AuZn5 (No. 189) (at 10 GPa) was studied in r2SCAN, where its volume equals 13.5 Å³ per atom.
Ta3Mo4 (R-3m) was studied in r2SCAN, where its volume equals 16.5 Å³ per atom.
Experiment gives unstrained AgCNS (Pnnm) a volume of 20.16 Å³/atom (diffraction). orthorhombic AgCNS (Pnnm) (-2% biaxial strain in the (001) plane) was studied in MACE-MPA-0+D3(BJ) (machine-learned potential), where its volume equals 20.0 Å³ per atom.
B2 RhAl (uniaxially strained by +2% along [110]) was studied in r2SCAN, where its volume equals 13.3 Å³ per atom.
In4NP2As (No. 160) (at 4 GPa) was studied in r2SCAN, where its volume equals 22.6 Å³ per atom.
Measurements on SbBr3 (P212121) find a volume of 34.39 Å³/atom (diffraction). SbBr3 (No. 2) was studied in r2SCAN+D3(BJ), where its volume equals 36.1 Å³ per atom.
Within rev-vdW-DF2, Hf2Ti2O (P4/mmm) is found to have a volume of 16.0 Å³ per atom.
Hg4Zn2S3Se3 (No. 156) (ε_biax = -2.25% in the (0001) plane) was studied in HSE06, where its volume equals 24.8 Å³ per atom.